DFT results

Q: What does DFT-PBEsol give for ScRu2GeSi [I4mm]?
A: The volume is 16.0 Å³ per atom.

Task: estimate the rVV10 result for Mn$_2$NbTe$_6$ [#12] (ε$_{biax}$ = -0.8% in the (010) plane).
Answer: calculated band gap 0.00 eV

Q: What does PBE0 give for C$_8$H$_8$N$_{18}$O$_8$ [#2] (ε$_{biax}$ = -1% in the (001) plane)?
A: The calculated band gap is 3.71 eV.

Q: What does DFT-HSE06 give for Cd5ZnSSe5 [P3m1] (-3% biaxial strain in the (0001) plane, other dimensions held)?
A: The calculated smallest direct gap is 1.594 eV, the hole mass (harmonic mean over directions) is 0.347 m_e and the mean in-plane stress, positive in tension is -3.921 GPa.

Q: What does DFT-PBEsol give for AlCr$_2$N [#194]?
A: The density of states within about 0.2 eV of the Fermi level is 0.881 states/eV per atom, the spin polarisation near the Fermi level is -9.08 %, the shear modulus (Hill average) is 96.25 GPa, the Young's modulus (Hill average) is 246.9 GPa, the elastic constant C11 is 296.9 GPa and the elastic constant C12 is 73.85 GPa.

Q: What does SCAN give for CuIr$_5$ [#123]?
A: The calculated band gap is 0.00 eV.

Task: estimate the rVV10 result for Mo$_2$NbSe$_8$V [#25].
Answer: density of states within about 0.4 eV of the Fermi level 0.585 states/eV per atom, spin polarisation near the Fermi level -7.14 % and largest spin moment on one atom 0.534 μB

Task: estimate the DFT-r2SCAN result for CuNi$_2$Se$_4$ [#12].
Answer: density 6.762 g/cm³, mean distance to the nearest neighbour 2.428 Å, lattice constant a 12.39 Å, lattice constant b 3.643 Å, lattice constant c 6.231 Å and β of the conventional cell 119.9 °

Q: What does Stillinger-Weber (force field) give for Hg$_6$S$_2$SeTe$_3$ [#156]?
A: The shear modulus (Hill average) is 16.25 GPa, the Young's modulus (Hill average) is 43.93 GPa, the elastic constant C11 is 69.90 GPa, the elastic constant C12 is 39.37 GPa, the elastic constant C13 is 36.73 GPa and the elastic constant C33 is 79.12 GPa.

Q: What does DFT-r2SCAN give for Nb$_5$Pt [#12]?
A: The volume is 17.5 Å³ per atom.

Q: What does DFT-PBEsol give for CGe$_2$Si$_{11}$ [#44]?
A: The volume is 18.7 Å³ per atom.

In experiments on PuSb (Fm-3m), the saturation moment per atom is 0.34 μB (single crystal, 5 K, SQUID magnetization).
Task: estimate the TM result for plutonium monoantimonide (PuSb) [#123].
Answer: magnetic moment 2.91 μB per atom

Q: What does DFT-r2SCAN give for Hg$_2$MgTe$_4$Zn [#25] (-3% strain along the [001] axis, no transverse cell relaxation)?
A: The calculated band gap is 0.85 eV.

Q: What does MACE-MPA-0 (machine-learned potential) give for GaLi$_2$Rh [#216] (ε$_{biax}$ = +1.2% in the (001) plane)?
A: The lowest optical phonon at the zone centre (negative if imaginary) is 162.0 cm⁻¹.

Task: estimate the DFT-r2SCAN result for AlCsHgP$_2$ [#12].
Answer: volume 29.8 Å³ per atom

Q: What does MACE-MPA-0 (machine-learned potential) give for MoSb$_2$ [#58]?
A: The volume is 23.7 Å³ per atom.

Task: estimate the DFT-PBEsol result for B$_4$CrFeNb$_4$ [#83].
Answer: density of states within about 0.2 eV of the Fermi level 0.418 states/eV per atom, spin polarisation near the Fermi level 27.44 % and largest spin moment on one atom 1.680 μB

Task: estimate the DFT-PBEsol result for CaAg6Ga2 [P4/mmm].
Answer: bulk modulus 89 GPa

Q: What does DFT-r2SCAN give for Co$_2$Ni$_2$PdPt$_5$ [#10] (uniaxially strained by -2% along [100])?
A: The magnetic moment is 0.79 μB per atom.

Q: What does DFT-HSE06 give for GaAl4N5 [I-4] (+3% uniaxial strain along [110])?
A: The calculated smallest direct gap is 4.776 eV.

Task: estimate the MACE-MPA-0 (machine-learned potential) result for BeAg2VSe4 [I-4].
Answer: formation energy -0.41 eV per atom

Q: What does DFT (LDA) give for CH$_7$F$_5$N$_6$O$_2$S [#2] (P = 2 GPa) (remark: doubtful)?
A: The hole mass (harmonic mean over directions) is 8.332 m_e.

Q: What does DFT-PBEsol give for MnCoNi4 [Pmmm]?
A: The density of states within about 0.2 eV of the Fermi level is 1.353 states/eV per atom, the spin polarisation near the Fermi level is -1.69 % and the largest spin moment on one atom is 2.286 μB.

Task: estimate the DFT-HSE06 result for Cu4Sn2SeSTe4 [Cm].
Answer: volume 26.5 Å³ per atom

Q: What does DFT-PBEsol give for FeGaRh$_2$ [#123]?
A: The magnetocrystalline anisotropy per volume (positive for an easy axis) is 0.168 MJ/m³, the orbital moment of the most magnetic element is 0.047 μB and the Poisson's ratio (Hill average) is 0.352.

Task: estimate the DFT-HSE06 result for BaS$_4$Ti [#15] (ε$_{biax}$ = -1% in the (100) plane).
Answer: calculated smallest direct gap 2.471 eV

Task: estimate the MS-PBEl result for Y₂Mn₂CSi₂ [C2/m] (ferromagnetic order).
Answer: density of states within about 0.2 eV of the Fermi level 0.563 states/eV per atom, spin polarisation near the Fermi level -7.17 % and largest spin moment on one atom 1.257 μB

Task: estimate the r²SCAN+rVV10 result for CaRh$_2$Sn$_7$ [#139].
Answer: formation energy -0.39 eV per atom

Q: What does WC give for LaTaN2O [P4mm]?
A: The formation energy is -2.22 eV per atom.

Q: What does MACE-MPA-0 (machine-learned potential) give for C$_2$FeSc [#38] (ε$_{biax}$ = -0.8% in the (001) plane)?
A: The volume is 10.5 Å³ per atom.

Task: estimate the DFT-PBEsol result for C$_5$Si$_4$Ti [#160] (uniaxially strained by +1% along [1-100]).
Answer: hole mass (harmonic mean over directions) 0.884 m_e, energy relative to the unstrained cell 1.274 meV/atom and uniaxial stress, positive in tension 3.820 GPa

Task: estimate the DFT-PBEsol result for Ag5Pd5Sn2 [Pmmm].
Answer: density of states within about 0.4 eV of the Fermi level 0.356 states/eV per atom